Simulation summary

Task: estimate the HSE06 result for KClF6 [No. 166].
Answer: computed Eg 4.5 eV

Q: What does LDA+SOC give for In2AlSb3 [No. 63]?
A: The computed Eg is 0.0 eV.

Task: estimate the r²SCAN result for Cu2ZnGeS3Te [No. 1] (under an applied pressure of 6 GPa).
Answer: computed Eg 0.4 eV

Task: estimate the HSEsol result for Ag2CoSnS4 [I-4] (-1% biaxial strain in the (001) plane).
Answer: computed Eg 1.8 eV

Task: estimate the rev-vdW-DF2 result for SiF4 [No. 15] ((001) biaxial strain, ε∥ = +2%, ε⊥ = 0).
Answer: computed Eg 7.8 eV

Task: estimate the PBEsol result for ordered Sn0.5Ge0.25Si0.25 [No. 166] ((11-20) biaxial strain, ε∥ = +2.4%, ε⊥ = 0).
Answer: computed Eg 0.0 eV

Task: estimate the LDA result for β-InSe [No. 194] (under biaxial strain of -1% in the (0001) plane).
Answer: computed Eg 0.4 eV
Measurements on unstrained InSe (P63/mmc) find a band gap of 1.34 eV (12 K, photoluminescence).

Q: What does PBEsol give for CdFe3N4 [No. 7]?
A: The computed Eg is 0.0 eV.

Task: estimate the HSE06 result for LuMn2Sn2 [No. 139] ((100) biaxial strain, ε∥ = -4.5%, ε⊥ = 0) (remark: not the ground state; doubtful).
Answer: computed Eg 0.0 eV

Q: What does HSEsol give for ScSi2 [No. 63]?
A: The computed Eg is 0.0 eV.

Q: What does PBEsol give for CaGaPb [No. 194]?
A: The computed Eg is 0.0 eV.

Q: What does HSE06 give for Mg2AlVO6 [No. 146]?
A: The computed Eg is 3.6 eV.

Task: estimate the DD-PBE0 result for AsNO2F6 [No. 12] (under an applied pressure of 1 GPa).
Answer: computed Eg 9.8 eV

Task: estimate the PBEsol result for CoAg [No. 166] (moments aligned ferromagnetically).
Answer: computed Eg 0.0 eV

Task: estimate the r2SCANh result for ordered ZnTe0.4S0.2Se0.4 [No. 1] (P1 atomic arrangement with 67% mixed pairs).
Answer: computed Eg 2.4 eV

Q: What does rVV10 give for gray As [No. 166]?
A: The computed Eg is 0.0 eV.
When As (amorphous) is measured, the band gap is 1.18 eV (300 K).

Q: What does HSE06@PBE give for ordered Hf0.25Zr0.75S2 [No. 12] (+5.4% shear, axes [010] and [100])?
A: The computed Eg is 1.8 eV.

Q: What does HSE06 give for GaAl2N3 [Amm2]?
A: The computed Eg is 3.7 eV.
When GaAl2N3 (alloy, P63mc) is measured, the band gap is 4.87 eV (film, optical transmittance and reflectance).

Q: What does LDA give for W2NbS2Se2Te2 [No. 156]?
A: The computed Eg is 0.0 eV.

Task: estimate the r²SCAN result for Mg2SiS4 [No. 164].
Answer: computed Eg 2.8 eV

Task: estimate the evGW0@r2SCAN result for CrSbF6 [No. 148].
Answer: computed Eg 5.9 eV

Task: estimate the HSE06 result for La2Ir4Si4ON [No. 123].
Answer: computed Eg 0.0 eV

Q: What does HSE06 give for MoRuSi [No. 62]?
A: The computed Eg is 0.0 eV.

Task: estimate the HISS result for NiTi [No. 147] (+1.12% shear, axes [0001] and [1-100]).
Answer: computed Eg 0.0 eV
In the lab, unstrained NiTi (austenite, Pm-3m) shows a band gap of 0 eV (metallic, no gap).

Q: What does r2SCAN+D4 give for BaMgIn3 [I-4m2] (at 1 GPa)?
A: The computed Eg is 0.0 eV.

Task: estimate the mTASK result for YAgSSe [P21] (at 4 GPa).
Answer: computed Eg 2.1 eV

Q: What does LDA give for MgCdZn4Se6 [No. 156]?
A: The computed Eg is 0.7 eV.

Task: estimate the r2SCAN+D3(BJ) result for C2H6O6 [P21/c] (at 3 GPa).
Answer: computed Eg 4.1 eV

Task: estimate the mTASK result for Zr2Sn [No. 194].
Answer: computed Eg 0.0 eV

Task: estimate the rSCAN result for CrB3 [R-3m] (on the lattice of MoB3).
Answer: computed Eg 0.0 eV

Q: What does HSE06 give for ordered Hg0.4Cd0.6Se0.8Te0.2 [No. 44]?
A: The computed Eg is 0.6 eV.

Q: What does EV93 give for InAlCl6 [C2] (+1% uniaxial strain along [100])?
A: The computed Eg is 4.3 eV.